Crystal  Symmetry  Case  measured  Theory  Remark  Result
aluminum indium gallium oxide (Al2InGaO6)  P-6m2, no. 187  -  -  DFT-LDA  -  theoretical band gap Eg 1.8 eV
scandium indium nitride (ScInN2)  P4/mmm, no. 123  -  -  MACE-MPA-0 (machine-learned potential)  -  elastic stiffness c44 119.7 GPa; VRH Poisson's ratio 0.237; polycrystalline longitudinal elastic wave velocity vl 7.251 km s⁻¹; transverse elastic wave velocity in the polycrystal 4.258 km s⁻¹; Debye temperature from elastic constants 609.5 K
cadmium mercury sulfide (CdHg2S3)  Cm, no. 8  -2% equibiaxial strain in (100)  -  PBEsol+D3(BJ)  doubtful: the gap is so narrow that the bands may be crossed or inverted  theoretical band gap Eg 0.1 eV
Cd4SSe2Te  P3m1  +1% biaxial strain in the (0001) plane  -  PBE+D3  -  theoretical direct band gap 0.164 eV
SnTe2  Fd-3m  -1.5% biaxial strain in the (001) plane  -  DFT-LDA  doubtful  strain-induced change in total energy 1.988 meV per atom
intermetallic AgCuAl2  R3m, no. 160  -  -  PET-OMat-S (machine-learned potential)  -  elastic stiffness c44 49.11 GPa; VRH Poisson's ratio 0.308; polycrystalline longitudinal elastic wave velocity vl 5.165 km s⁻¹; transverse elastic wave velocity in the polycrystal 2.720 km s⁻¹; Debye temperature from elastic constants 363.1 K
InAl4As4Sb  Imm2, no. 44  -2.4% axial strain in the [100] direction  -  DFT-LDA  -  first-shell Al bond distance (max.) 2.607 angstrom; average lateral strain 0.641 %
HfTi3O8  P-4m2  -  -  vdW-DF-cx  -  theoretical direct band gap 2.334 eV
MoS3  -  sheet, -0.5% biaxial strain in its plane  -  DFT (PBEsol)  doubtful: the cell may not be fully relaxed  E_vac − E_CBM 5.5 eV
scandium orthoaluminate (ScAlO3)  R3c, no. 161  +3% (0001) biaxial strain, out-of-plane dimension fixed  -  DFT (PBE)  doubtful  electron band mass 3.59 m₀
HfZrN2  P4/mmm  P4/mmm order with 22% unlike pairs  -  PET-OMat-S (machine-learned potential)  -  volume per atom 12 Å^3/atom
Al3NPAs  P3m1, no. 156  -1.6% equibiaxial strain in (0001)  -  DFT (PBEsol)  -  lattice constant a 3.599 angstrom; c 9.197 angstrom; crystal density 3.233 g/cm^3; mean nearest-neighbor separation 2.137 angstrom; shortest P nearest-neighbour distance 2.279 angstrom; first-shell P bond distance (max.) 2.352 angstrom
vanadium iridium silicide (VIrSi2)  Pmc21, no. 26  -  -  MACE-MPA-0 (machine-learned potential)  -  lowest Γ-point phonon frequency excluding acoustic modes (imaginary reported as negative) 56.52 1/cm
In3GaSe2S2  P3m1, no. 156  -  -  rev-vdW-DF2  doubtful: the gap is so narrow that the bands may be inverted  electron band mass 0.08 m₀
ZrSiO4  P4/mmm  -  ZrSiO4 (I41/amd): formation enthalpy -2035 kJ/mol, or -3.516 eV/atom (powder, 298 K, oxide melt solution calorimetry)  DFT (r2SCAN)  -  enthalpy of formation -2.5 eV atom⁻¹
monteponite (cadmium monoxide)  -  -  formation enthalpy -254.6 kJ/mol (cubic, 293 K)  DFT-LDA  doubtful: it includes the strain energy of another functional's geometry  enthalpy of formation -1.1 eV atom⁻¹
magnesium zinc sulfide (MgZn2S3)  P3m1, no. 156  -  -  DFT (PBEsol)  without LO-TO splitting  highest phonon wavenumber at q = 0 (without LO–TO splitting) 379 1/cm
SbInNi2O6  R3, no. 146  +3% equibiaxial strain in (0001)  SbInNi2O6 (R3): ordered moment 1.89 μB (for Ni, at 1.7 K, by neutron diffraction, on a powder)  HSE03  -  theoretical direct band gap 2.343 eV; highest spin magnetic moment among all atomic sites 1.693 μB
SnSiO4  Pc, no. 7  -  -  GLLB-SC  -  electron band mass 0.65 m₀
tantalum ruthenium sulfide (TaRuS4)  P21/c, no. 14  under 5 GPa  -  DFT-LDA  -  average DOS within approximately ±0.4 eV of the Fermi level 0.495 states/eV per atom
Mg2Zn2S3Se  Amm2, no. 38  -  -  optB88-vdW  -  theoretical direct band gap 2.158 eV
cuprostibite (dicopper antimonide)  -  -  -  DFT (PBEsol)  -  average DOS within approximately ±0.2 eV of the Fermi level 0.286 states/eV per atom
Bi3SbSe6  -  isolated sheet  -  HSE03  doubtful  E_vac − E_CBM 4.9 eV
scandium barium niobium oxide (ScBa2NbO6)  P4/mmm, no. 123  -  -  DFT (PBEsol)  -  lattice constant a 4.099 angstrom; c 8.273 angstrom; crystal density 6.075 g/cm^3; mean nearest-neighbor separation 2.167 angstrom
CsCl-type LaHg  Pm-3m  -  -  DFT (r2SCAN)  without LO-TO splitting  highest phonon wavenumber at q = 0 (without LO–TO splitting) 75 1/cm
magnesium mercury zinc telluride (MgHgZnTe3)  P3m1, no. 156  -  -  GW (G0W0 from PBE)  -  theoretical direct band gap 0.844 eV
hafnium titanium chromium nitride (Hf2TiCrN4)  P2/m, no. 10  +0.5% equibiaxial strain in (100)  -  DFT (PBE)  -  volume per atom 11 Å^3/atom
YSc2InN4  I-4m2  +2% biaxial strain in the (001) plane  -  DFT (PBE)  -  electron band mass 0.34 m₀
Cu5NiSn2  Pm  -  -  DFT (PBEsol)  -  average DOS within approximately ±0.2 eV of the Fermi level 0.339 states/eV per atom
barium zirconium titanium oxide (Ba2ZrTiO6)  P4/mmm, no. 123  +1.5% axial strain in the [001] direction  -  DFT-LDA  -  volume per atom 13 Å^3/atom
Cs2HgS  Fm-3m  -  -  hybrid DFT (HSE06)  -  theoretical band gap Eg 2.4 eV
intermetallic Ag5CuSn6  P-3m1, no. 164  -  -  DFT-LDA  -  average DOS within approximately ±0.4 eV of the Fermi level 0.336 states/eV per atom